Benchmark for Tm6FeSb2 (P-62m)

Volume: calculated: r²SCAN+rVV10 25.38 Å³/atom | lab: 25.32 Å³/atom (diffraction)